First-principles data

Task: estimate the DD-RSH-CAM with spin-orbit coupling result for Cd3SiO5 [P-43m, #215].
Answer: calculated smallest vertical gap relative to the band gap Eg, both from DD-RSH-CAM 0.92 eV

Task: estimate the DFT-r2SCAN result for half-Heusler ZrNiSn [F-43m].
Answer: bulk modulus B 132 GPa

Q: What does DFT-r2SCAN give for the MgTa3Ru4 (011) surface [Pmmm, #47]?
A: The surface formation energy is 2.57 J/m^2.

Task: estimate the DFT-r2SCAN result for the Y3Os (021) surface [Pnma, #62].
Answer: surface formation energy 1.15 J/m^2

Q: What does r2SCAN, harmonic give for Sc3TaN4 [P63/mmc, #194]?
A: The r2SCAN frequency of the lowest optical mode at Γ (negative values denote imaginary frequencies) is 65 1/cm, the highest Γ-point phonon frequency without LO-TO splitting (r2SCAN) is 677 1/cm, the lowest wavenumber of the cell-doubling phonons calculated with r2SCAN (negative if imaginary) is 39 1/cm, the phonon ω_min (r2SCAN, negative if imaginary, else 0) is 0 1/cm, the maximum phonon frequency (r2SCAN) is 677 1/cm and the average phonon frequency ⟨ω⟩ calculated with r2SCAN is 397 1/cm.

Task: estimate the r2SCAN+rVV10 result for the sulvanite Cu3NbS4 (100) surface.
Answer: surface formation energy 0.63 J/m^2

Task: estimate the DFT-r2SCAN result for the (10-1) surface of YSb3Te6 [P21/m].
Answer: surface formation energy 0.11 J/m^2

Q: What does r2SCAN+rVV10 give for Hg3In2S6 [R3]?
A: The ΔHf is -0.44 eV per atom.

Task: estimate the a photovoltaic cell's simulation (drift-diffusion, with HSE06's gap and AMSET on r2SCAN's bands) result for Bi2InSe4I [Cmcm, #63] (light: 638, lifetime: 1, gap: HSE06, bands: semilocal).
Answer: ηPV (638 nm laser illumination) 32.8 %, PV cell open circuit voltage under laser light (λ = 638 nm) 0.95 V, short-circuit responsivity under a 638 nm laser 468 mA/W and fill factor (FF) under a 638 nm laser 74 %

Q: What does r2SCAN+rVV10 give for ordered GeSe0.8S0.2 [R3m, #160]?
A: The elastic shear modulus is 27 GPa and the Young's modulus is 66 GPa.

Q: What does DFT-r2SCAN give for Sr2Mn2O5 [Pbam, #55]?
A: The mass density is 5.40 g/cc, the decomposition energy (negative if stable) is -26 meV per atom and the atomization energy per atom is 5.32 eV per atom.

Task: estimate the DFT-HSE06 result for CaZnOS [P63mc].
Answer: calculated min. direct gap 4.04 eV
In the lab, it shows an optical gap of 4.5 eV (the peak of the host exciton's band, not its onset, at 10 K, by luminescence excitation spectroscopy, on a powder).